Computed values

Q: What does HSE give for CaCd$_2$ZnS$_4$ (R3m) (lattice fixed to that of CaCd$_2$ZnSe$_4$)?
A: The lowest q = 0 optical phonon frequency ν$_{opt}$ (minus sign if imaginary) is 36.78 cm-1.

Q: What does HISS give for chalcopyrite copper indium telluride (-1% [100] uniaxial strain)?
A: The theoretical min. direct gap is 1.454 eV, the ΔE vs. the undeformed cell is 0.373 meV per atom and the σ$_{uniaxial}$ (tensile > 0) is -0.391 GPa.
Measurements on unstrained CuInTe2 (I-42d) find a band gap of 1.0 eV.

Q: What does MACE-MPA-0 (machine-learned potential) give for TiTaRuAl3 (Amm2)?
A: The G$_{Hill}$ is 45.67 GPa, the Hill Young's modulus E$_H$ is 125.0 GPa, the Poisson's ratio ν$_H$ in the Hill approximation is 0.369, the isotropic aggregate V$_P$ is 5.466 km/s, the S-wave velocity of the polycrystalline material is 2.494 km/s and the Debye temperature derived from elastic moduli is 335.8 K.

Task: estimate the CAM-B3LYP result for CdHg2ZnS4 (P3m1) (on the lattice of MgHg2ZnS4).
Answer: theoretical bandgap energy 3.87 eV

Q: What does r²SCAN give for BaSrPdSi (R3m)?
A: The out-of-plane (c-axis) ρλ product is 123.8 10⁻¹⁶ Ω m².

Q: What does r²SCAN give for CaLa$_2$Ru (P4/mmm)?
A: The E$_{form}$ is -0.11 eV per atom.

Task: estimate the PET-OMAD-S (machine-learned potential) result for MgZnSi$_2$P$_4$ (I$\bar{4}$).
Answer: B$_0$ 82 GPa

Task: estimate the GGA-PBEsol result for BaPbBO$_3$Br (P3) ((0001) in-plane biaxial strain of -1.2%) (remark: without LO-TO splitting).
Answer: ω$_{max}$(Γ) 1217 cm-1

Task: estimate the r²SCAN result for PbCdSSe (P6$_3$mc) (remark: without LO-TO splitting).
Answer: ω$_{max}$(Γ) 281 cm-1

Task: estimate the DFT-LDA result for TiSiO$_4$ (titanium orthosilicate) (Cmmm).
Answer: V/N 8.9 Å^3/atom

Q: What does PBE0 give for AuNCO (Cmcm)?
A: The theoretical bandgap energy is 2.60 eV.

Q: What does r²SCAN+D3(BJ) give for PtS$_2$Cl$_6$ (P$\bar{1}$) (under 6 GPa)?
A: The theoretical min. direct gap is 1.941 eV.

Task: estimate the DFT-LDA result for In5GaAs6 (C222) (remark: doubtful: it includes the strain energy of another functional's geometry).
Answer: E$_{form}$ -0.22 eV per atom

Q: What does r²SCAN+rVV10 give for Sc$_3$Pd$_2$Pt (P4/mmm)?
A: The V/N is 17.6 Å^3/atom.

Q: What does r²SCAN+D3(BJ) give for LiSc$_2$BiO$_6$ (R3)?
A: The static dielectric constant ε$_0$ is 15.6.

Task: estimate the GGA-PBEsol result for Ti$_2$MoSn (P4/mmm).
Answer: density of states N(E) averaged over approximately E$_F$ ± 0.2 eV 0.603 states/eV per atom, average electron speed at the Fermi level 3.157 10⁵ m/s, G$_{Hill}$ 64.40 GPa, Hill Young's modulus E$_H$ 169.2 GPa, C11 226.0 GPa and C12 123.5 GPa

Q: What does GGA-PBEsol give for Nb$_8$Ni$_3$Ru (C2/m) (remark: doubtful: the cell and its end members may not have kept one structure)?
A: The formation energy referenced to the I4/mmm phases of Nb$_2$Ru and Nb$_2$Ni is 39.75 meV per atom.

Q: What does HSE give for Ca2MgTe3 (P-3m1)?
A: The theoretical min. direct gap is 3.193 eV.

Q: What does r²SCAN+rVV10+SOC give for BaMgAg$_2$ (R$\bar{3}$m)?
A: The density of states N(E) averaged over approximately E$_F$ ± 0.2 eV is 0.517 states/eV per atom and the average electron speed at the Fermi level is 6.163 10⁵ m/s.

Task: estimate the r²SCAN result for MgScNO (P4/mmm) (under 12 GPa).
Answer: volumetric change -5.493 %

Q: What does HSE give for GaAl3N2As2 (P3m1) (on the lattice of GaAl3N2P2)?
A: The lowest q = 0 optical phonon frequency ν$_{opt}$ (minus sign if imaginary) is 45.62 cm-1.

Task: estimate the r²SCAN result for Rb$_2$ZrClI$_4$Br (I4mm).
Answer: V/N 40.5 Å^3/atom

Q: What does GGA-PBEsol give for Fr$_2$KInH$_2$F$_4$ (I4/mmm) (lattice fixed to that of Fr$_2$KBiH$_2$F$_4$) (remark: without LO-TO splitting)?
A: The ω$_{max}$(Γ) is 1515 cm-1.

Task: estimate the PET-MAD-S 1.6 (machine-learned potential) result for TiNbPt$_6$ (P4/mmm).
Answer: C44 118.2 GPa, Poisson's ratio ν$_H$ in the Hill approximation 0.262, isotropic aggregate V$_P$ 4.497 km/s, S-wave velocity of the polycrystalline material 2.554 km/s and Debye temperature derived from elastic moduli 339.9 K